1. cubic SnCsCl3 (space group Pm-3m, No. 221), using the r2SCAN-rVV10 relaxed structure: HISS theoretical minimum direct band gap 1.34 eV; vs observed: band gap = 2.83 eV (cubic perovskite, powder, 300 K, UV-visible diffuse reflectance)
2. BeI2 (space group I41/acd): PBE0 (remark: it relaxed far from the starting structure) formation enthalpy -0.69 eV atom⁻¹; vs observed: BeI2 (phase not stated): formation enthalpy = -192.5 kJ/mol (298.15 K)
3. BGO (Bi4Ge3O12): B3LYP static εr 14.1; vs observed: static permittivity = 16 (eulytine, single crystal)
4. vacancy-ordered double perovskite Cs2TeBr6 (space group Fm-3m): HSEsol a-axis lattice constant 10.896 Å; vs observed: a = 10.888 Å (diffraction)
5. C15 Al2Sc: vdW-DF2 cell volume per atom 18.5 Å³ per atom
6. brunogeierite (Fe2GeO4), after r2SCAN+U structural relaxation: r²SCAN with its own U and V site-resolved spin magnetic moment of Fe 3.51 Bohr magnetons; vs observed: ordered moment = 3 μB (for Fe, give or take 0.1, in a non-coplanar order with six propagation vectors, by neutron diffraction, on a single crystal)
7. inyoite (CaB3O3(OH)5·4H2O): LAK a-axis lattice constant 8.288 Å, lattice parameter b 12.089 Å, lattice constant c 10.560 Å, unit cell parameter beta 114.16 °
8. Ta (space group Im-3m): r²SCANh net magnetic moment μ 0.00 μ_B/atom